DFT results

Sc$_4$S$_3$ [Cmmm], sheared by +1.12% between the [010] and [100] axes | DFT-PBEsol | DOS near E$_F$ (about ±0.2 eV) 0.464 states/eV per atom | strain energy 0.283 meV/atom | shear stress 0.437 GPa
Ir$_2$MnTa [P4/mmm], parallel spins | BLYP (remark: doubtful) | magnetic moment per atom 0.58 μB per atom
C$_4$H$_{12}$CuN$_2$O$_6$ [C2/c] | rVV10 | cell volume per atom 8.2 A^3/atom [experimental value: volume = 8.51 Å³/atom (diffraction)]
BN [P-6m2], +3% uniaxial strain along [1-100], other dimensions held | HSE06+BSE | lowest direct exciton binding energy 0.639 eV | optical gap (lowest bright exciton) 4.993 eV | refractive index at λ = 589 nm from the Bethe–Salpeter equation 2.198 [experimental value: unstrained BN (hexagonal, P63/mmc): exciton binding energy = 130 meV; unstrained BN (phase not stated): refractive index = 2.117 (at 589 nm, 4-coordinate polymorph)]
Sn$_2$S$_3$Se [Cm] | rev-vdW-DF2 (remark: doubtful: it relaxed to a cell whose proportions differ from the given one's by over 8%) | cell volume per atom 23.9 A^3/atom
Zn6Sn [R-3m] | PET-OMat-S (machine-learned potential) | elastic modulus C$_{11}$ 78.03 GPa | elastic modulus C$_{12}$ 47.64 GPa | elastic modulus C$_{13}$ 43.84 GPa | elastic modulus C$_{33}$ 75.29 GPa | elastic modulus C$_{44}$ -4.09 GPa
Nb$_4$Ti [C2/m], uniaxially strained by -0.8% along [100] | DFT-r2SCAN | distance from Ti to its farthest first-shell neighbor 3.268 Å | mean transverse strain ε$_{trans}$ 0.283 %
CrRb$_3$O$_4$ [I$\bar{4}$2m] | MGGAC | calculated electronic band gap 0.45 eV
Rh$_{12}$ZrHfY$_2$ [I4/mmm] | PET-OMat-S (machine-learned potential) (remark: without LO-TO splitting) | ω$_{max}$(Γ) 216 cm-1
Zr8Mo [I4/mmm] | MACE-MPA-0 (machine-learned potential) | E$_f$ 0.05 eV atom⁻¹
ZnS [P3m1] | DFT-r2SCAN | cell volume per atom 19.6 A^3/atom [experimental value: ZnS (16-layer polytype, P63mc): volume = 19.78 Å³/atom (diffraction)]
Pd5Ni4 [Immm], -2% uniaxial strain along [100] | PBEsol+DMFT | long-time d-shell moment in the paramagnet (maximum over sites) 0.699 μB | maximum equal-time d-shell moment 1.057 μB | mass enhancement m*/m 2.592
Ni$_7$Pt [Cmmm] | DFT-PBEsol | magnetic moment per atom 0.60 μB per atom
Al$_2$In$_3$As$_5$ [R3m], cell parameters taken from In$_3$Al$_2$Sb$_5$ | DFT-r2SCAN | optical reflectivity at a wavelength of 589 nm 41.15 % | n(589 nm) 3.607 | absorption index k at 589 nm 1.814 | n(193 nm) 0.956 | absorption index k at 193 nm 2.050
NiPtFe$_3$Mn [Pmm2] | DFT-r2SCAN | DOS near E$_F$ (about ±0.2 eV) 0.451 states/eV per atom | spin polarisation in the vicinity of the Fermi level -37.44 % | maximum local spin moment 3.620 μB
MgLa3O [Pm-3m], at 1 GPa | DFT-r2SCAN | DOS near E$_F$ (about ±0.2 eV) 0.713 states/eV per atom
Sn$_4$CoPd$_2$ [C2/m], -3% (001) biaxial strain | DFT-PBEsol | cell volume per atom 18.8 A^3/atom
Nb$_2$O$_5$ [Pmma], -1% (001) biaxial strain | DFT-r2SCAN | cell parameter a 7.292 Å | unit-cell parameter b 3.800 Å | cell length c 6.220 Å | D$_{calc}$ 5.122 g/cm^3 | nearest-neighbor distance averaged over all atoms 1.919 Å | shortest O–X distance (X in the first shell) 1.900 Å [experimental value: unstrained Nb2O5 (phase not stated): density = 4.55 g/cm³]
Pd$_5$NiSi$_3$ [I$\bar{4}$m2], uniaxially strained by -1% along [100] | r2SCAN+rVV10 | DOS near E$_F$ (about ±0.2 eV) 0.474 states/eV per atom | strain energy 0.845 meV/atom | tension-positive uniaxial stress -1.491 GPa
VPbZnMgO$_6$ [R3] | PET-OMat-S (machine-learned potential) | lowest zone-center optical phonon frequency (negative if imaginary) 65.22 cm-1
NiCr$_4$InSe$_8$ [F$\bar{4}$3m] | DFT-r2SCAN (remark: doubtful: the run may have ended in a false, metastable or unconverged electronic or spin state) | calculated electronic band gap 0.00 eV
HgRb$_2$F$_6$ [Fm$\bar{3}$m] | DFT-PBEsol | calculated electronic band gap 0.00 eV
GeClI [Pnma] | DFT (LDA) | hole effective mass m$_h$* harmonically averaged over directions 0.759 m_e
Sn$_2$Al$_2$AgLiSe$_8$ [Imm2] | AM05 (remark: doubtful: it includes the strain energy of another functional's geometry) | E$_f$ -0.63 eV atom⁻¹
ZrTe$_5$ [Cmcm], -3% (001) biaxial strain | SCAN+rVV10 | strain energy 11.19 meV/atom | mean in-plane stress (negative in compression) -1.827 GPa
Cd3BeSSe3 [P3m1] | PET-MAD-S 1.6 (machine-learned potential) | E$_f$ -0.71 eV atom⁻¹
Cs4ZnCdSb2H2 [Pm], +1% uniaxial strain along [001], other dimensions held | DFT-HSE06 | calculated electronic band gap 1.87 eV
BaPdF5 [Immm] | DFT-PBEsol | DOS near E$_F$ (about ±0.2 eV) 0.086 states/eV per atom
CoRbO$_2$ [P6$_3$/mmc] | PET-OMat-S (machine-learned potential) | G$_H$ 85.04 GPa | Hill-averaged Young's modulus 200.5 GPa | elastic modulus C$_{11}$ 257.2 GPa | elastic modulus C$_{12}$ 24.47 GPa | elastic modulus C$_{13}$ 25.01 GPa | elastic modulus C$_{33}$ 273.0 GPa
Co$_3$FeSc$_2$ [R$\bar{3}$m] | TM | DOS near E$_F$ (about ±0.2 eV) 0.702 states/eV per atom | spin polarisation in the vicinity of the Fermi level -31.94 % | maximum local spin moment 2.240 μB
Al$_7$MgSr$_2$ [P$\bar{4}$m2] | DFT-r2SCAN | calculated electronic band gap 0.00 eV
IrRuO$_4$ [Cmmm], uniaxially strained by +1% along [010] | optB88-vdW | cell volume per atom 10.8 A^3/atom